Ca2Mg4AsBi3 [Cm] (+1.2% uniaxial strain along [001]) was studied in DFT-PBE, where its average electron effective mass equals 0.05 m_0.

Within HSE06@PBE, rutile hafnium(IV) oxide is found to have a theoretical minimum direct band gap of 5.726 eV. Experimentally, HfO2 (monoclinic, P21/c) has a smallest direct gap of 5.61 eV (powder, 300 K, diffuse reflectance).

VGe2Sb [R3m] was studied in SCAN, where its theoretical electronic band gap equals 0.00 eV.

Within MACE-MPA-0 (machine-learned potential), TiWCo4 [F-43m] (-3% uniaxial strain along [110]) is found to have an E_strained − E_unstrained of 7.969 meV atom⁻¹ and a σ (uniaxial, tension positive) of -6.975 GPa.

Within PBE+D3(BJ), HfReSe4 [P2/m] is found to have a mean atomic volume of 20.9 Å³ per atom.

In2Ga3AlN6 [P3m1] was studied in DFT-PBEsol, where its average electron effective mass equals 0.25 m_0.

Within HSE06@PBE, double perovskite dicesium sodium yttrium hexachloride is found to have a theoretical minimum direct band gap of 6.694 eV.

MnCoS [P-43m] was studied in DFT-PBEsol, where its mean atomic volume equals 13.3 Å³ per atom.

Fe4Co [R-3m] (-2.4% biaxial strain in the (0001) plane) was studied in DFT-PBEsol (remark: doubtful), where its electronic DOS in a window of about ±0.2 eV centered on the Fermi energy equals 1.559 states/eV per atom, its E_strained − E_unstrained equals 28.36 meV atom⁻¹ and its avg. in-plane stress (+ = tension) equals -20.21 GPa.

Within DFT-PBE, a nanosheet of Cr2S2Se is found to have a mean nearest-neighbor separation of 2.309 Å, a thickness excluding van der Waals radii of 6.447 Å, a cell length a of 3.676 Å and a mean bond length between the Cr site and its 4 nearest neighbours of 2.310 Å.

SrCaVO4 [I4mm] was studied in DFT-PBE, where its formation enthalpy equals -2.75 eV atom⁻¹.

Within SevenNet-0 (machine-learned potential), Na2Hf3Cl8 [R-3m] is found to have a bulk modulus of 40 GPa.

Within DFT-PBEsol, AuAg3In [R3m] (+0.75% biaxial strain in the (0001) plane) (remark: doubtful) is found to have an electronic DOS in a window of about ±0.2 eV centered on the Fermi energy of 0.322 states/eV per atom and an E_strained − E_unstrained of 0.729 meV atom⁻¹.

WReS2Te2 [P-6m2] was studied in DFT (LDA) (remark: doubtful: it includes the strain energy of another functional's geometry), where its formation enthalpy equals -0.38 eV atom⁻¹.

Within GW (G0W0 from PBE), Sc2GaN3 [P-3m1] (-2.4% uniaxial strain along [11-20]) is found to have a theoretical electronic band gap of 1.76 eV.

La2ScAlO6 [I4/m] (on the lattice of Lu2ScAlO6) was studied in DFT-PBE, where its average electron effective mass equals 0.61 m_0.